DFT results

Formula  Symmetry  measured  Theory  Mean atomic volume [Å³/atom]
BiSe  Fm-3m  volume = 26.87 Å³/atom (diffraction)  MACE-MPA-0 (machine-learned potential)  29
Sr3CaHg2Sn2  P-4m2  -  PBE  32
TaW2NbC3  Cm  -  PET-OMat-S (machine-learned potential)  12
Na2LiGaAs2  Cmce  volume = 20.82 Å³/atom (diffraction)  PBE  21
elemental sulfur  P3_121  S (Fddd): volume = 25.76 Å³/atom (298 K, diffraction)  rev-vdW-DF2  24
WTi3C4  R-3m  -  PBE  10
Al5InP6  Cm  -  MACE-MPA-0+D3(BJ) (machine-learned potential)  21
A15 Nb3Ga  -  volume = 17.21 Å³/atom (diffraction)  r²SCAN  17